Computed values

[r2SCAN] Pb3ZrHf2O9 in Pmm2, #25 (remark: doubtful): mh* (harmonic average over directions) = 0.609 m_e
[PET-MAD-S 1.6 (machine-learned potential)] strontium nitride chloride (Sr2NCl) in R-3m, #166, -4.5% equibiaxial strain in (0001), other strain components zero: lowest zone-center optical phonon frequency (negative if imaginary) = 118.3 cm⁻¹
[PBEsol] MgZnSn2O6 in R3, #146: c13 = 91.33 GPa, c33 = 219.9 GPa, c44 = 50.72 GPa, Poisson's ratio (Hill) = 0.320, longitudinal acoustic velocity (polycrystalline average) = 6.276 km s⁻¹, transverse wave speed cT in a polycrystalline solid = 3.232 km s⁻¹
[PBEsol] ZrTi2CrC4 in C2/m, #12, biaxially strained by +0.5% in the (001) plane: largest Ti–ligand distance in the first coordination shell = 2.206 Å, strain perpendicular to the (001) plane = -0.292 %
[PBEsol] ordered GaAs0.8Sb0.2 in Cm, #8, uniaxial strain ε = +3% along [010] (remark: doubtful: the gap is so narrow that the bands may be crossed or inverted): calculated direct gap Eg,dir = 0.143 eV
[HSE06@PBE] ZnPbCl6, two-dimensional crystal: VBM depth below vacuum = 9.00 eV
[PW91] Al2GaAs3 in P3m1, #156 (remark: doubtful: it includes the strain energy of another functional's geometry): formation energy per atom = -0.46 eV atom⁻¹
[PBE+D3(BJ)] Si2CGe in Cm: density of states N(E) averaged over approximately EF ± 0.4 eV = 0.156 states/eV per atom
[PBEsol] digallium triselenide (Ga2Se3) in P6_122, #178: electron effective mass m* = 0.12 m_e
[rev-vdW-DF2] TiCrBi in P-62m (remark: doubtful): total magnetic moment per atom = 0.79 μB per atom
[MACE-MPA-0 (machine-learned potential)] Ta4Co7Cu in C2/m, #12, +1% equibiaxial strain in (100), other strain components zero: elastic strain energy = 4.071 meV atom⁻¹, mean in-plane normal stress in the tension-positive convention = 4.957 GPa
[SevenNet-l3i5 (machine-learned potential)] Y2LuScO6 in R3, #146, R3 configuration, 50% heteroatomic pairs: formation energy per atom = -3.54 eV atom⁻¹
[rigid-ion Morse (force field)] rutile SnO2 in P42/mnm, -0.8% biaxial strain in the (001) plane (remark: without LO-TO splitting): top zone-centre optical mode = 876 cm⁻¹; vs experimental value: unstrained SnO2 (rutile, P42/mnm): highest zone-centre phonon 779.2 cm⁻¹ (powder, Raman)
[PBEsol] Ba2ZrSnO6 in Fm-3m, #225: relative permittivity εr (electronic contribution, averaged over directions) = 4.681, isotropically averaged refractive index n(λ → ∞) = 2.164, optical anisotropy Δn (ne − no) = 0.000
[SevenNet-0 (machine-learned potential)] HfNbN2 in P-6m2: cell volume per atom = 11.3 A^3/atom
[PET-MAD-S 1.6 (machine-learned potential)] β-quartz silicon dioxide, biaxially strained by -2% in the (11-20) plane: elastic strain energy = 6.933 meV atom⁻¹, mean in-plane normal stress in the tension-positive convention = -4.065 GPa
[PBEsol] gamma-triphosphorus pentanitride: calculated Eg = 2.54 eV; vs experimental value: P3N5 (amorphous): optical gap 5.1 eV (film, approximate value)
[MACE-MPA-0 (machine-learned potential)] CoRu2NiSi4 in Pm: formation energy per atom = -0.55 eV atom⁻¹
[PBEsol] TiSiC2 in P6_3mc, #186, biaxially strained by -1.5% in the (0001) plane: cell volume per atom = 11.3 A^3/atom
[GW (G0W0 from PBE)] InGaSe2 in P-6m2: calculated Eg = 1.13 eV
[PBE] B2 AuZn in Pm-3m, +1% biaxial strain in the (001) plane: volumetric mass density = 13.44 g/cm³, avg. NN distance rNN = 2.762 Å, shortest Zn nearest-neighbour distance = 2.762 Å, largest Zn–ligand distance in the first coordination shell = 2.762 Å, strain perpendicular to the (001) plane = -2.027 %
[PBE] ordered In0.5Al0.5Te in R-3m, #166: formation energy per atom = -0.30 eV atom⁻¹
[r2SCAN] NiPd in P-6m2, #187: density of states N(E) averaged over approximately EF ± 0.2 eV = 1.369 states/eV per atom, degree of spin polarisation around EF = -80.77 %, maximum spin magnetic moment on a single atom = 0.910 Bohr magnetons
[HSE06] cubic titania in Fm-3m, #225, under 7.5 GPa: calculated direct gap Eg,dir = 3.349 eV; vs experimental value: TiO2 (anatase, I41/amd) at ambient pressure: smallest direct gap 3.5 eV